DFT results

rhombohedral CdInPSe (R3m) | r²SCAN+rVV10 | theoretical bandgap 0.96 eV
monoclinic Na3LaNd2Te6 (C2/m) | r²SCAN+rVV10 (remark: 4f levels left out) | theoretical bandgap 1.53 eV
monoclinic AlWO4 (C2/m) | r²SCAN+U | theoretical bandgap 2.09 eV
Yb4As2O (I4/mmm) | DFT-r2SCAN | theoretical bandgap 0.00 eV
monoclinic Cu2CdSnSe2S2 (C2) | DFT-r2SCAN | theoretical bandgap 0.12 eV
orthorhombic Sr4Fe6O13 (Iba2) | r²SCAN+U | theoretical bandgap 1.40 eV
triclinic Li6CuB4O10 (P-1) | DFT-r2SCAN | theoretical bandgap 1.94 eV
monoclinic PdGeS3 (C2/m) | r²SCAN+rVV10 | theoretical bandgap 1.33 eV
triclinic La3TaO7 (P-1) | DFT-r2SCAN | theoretical bandgap 4.11 eV [experiment: La3TaO7 (orthorhombic weberite, Cmcm): band gap 4.6 eV]
tetragonal Ba2TeF2 (I4/mmm) | r²SCAN+rVV10 | theoretical bandgap 2.68 eV
tetragonal AgGaSe2 (P-4m2) | r²SCAN+rVV10 | theoretical bandgap 0.36 eV [experiment: AgGaSe2 (I-42d): band gap 1.83 eV]
YBO3 (Cmcm) | DFT-r2SCAN | theoretical bandgap 5.88 eV
orthorhombic K2PdO2 (Immm) | DFT-r2SCAN | theoretical bandgap 1.80 eV
monoclinic Ag2P2O7 (C2/m) | DFT-r2SCAN | theoretical bandgap 0.70 eV
hexacelsian (BaAl2Si2O8) (P-3) | DFT-r2SCAN | theoretical bandgap 5.58 eV
hexagonal La3BeCrS7 (P63) | DFT-r2SCAN | theoretical bandgap 1.53 eV
monoclinic AgSnO(PO4) (C2/c) | DFT-r2SCAN | theoretical bandgap 1.95 eV
cubic Cd4Al6MoO16 (I-43m) | DFT-r2SCAN | theoretical bandgap 3.65 eV
monoclinic ZrTeO5 (C2/c) | DFT-r2SCAN | theoretical bandgap 2.56 eV
tetragonal Mg3MnO4 (I4/mmm) | r²SCAN+U | theoretical bandgap 2.92 eV
hexagonal Sr7H12Br2 (P-6) | DFT-r2SCAN | theoretical bandgap 4.27 eV
AgC2N3 (Pnma) | r²SCAN+rVV10 | theoretical bandgap 3.77 eV
Ca2LaSbO6 (Pc) | DFT-r2SCAN | theoretical bandgap 4.68 eV
orthorhombic CoFeTa4O12 (Cmmm) | r²SCAN+U | theoretical bandgap 2.08 eV
orthorhombic MgZrN2 (Pnma) | DFT-r2SCAN | theoretical bandgap 1.79 eV
tetragonal Na2UF8 (I4/mmm) | DFT-r2SCAN | theoretical bandgap 3.21 eV
tetragonal BeCdSi2P4 (I-4) | DFT-r2SCAN | theoretical bandgap 1.63 eV
Li4Ba3As4 (Immm) | DFT-r2SCAN | theoretical bandgap 0.25 eV
triclinic Tl2SiS3 (P-1) | r²SCAN+rVV10 | theoretical bandgap 2.24 eV [experiment: band gap 2.6 eV]
Ba2FeReO6 (I4/mmm) | r²SCAN+U | theoretical bandgap 0.00 eV
CuInSeS (Cc) | DFT-r2SCAN | theoretical bandgap 0.25 eV [experiment: CuInSeS (I-42d): band gap 1.25 eV (powder, diffuse reflectance)]
Nd2TeS2 (P-3m1) | r²SCAN+rVV10 (remark: 4f levels left out) | theoretical bandgap 1.86 eV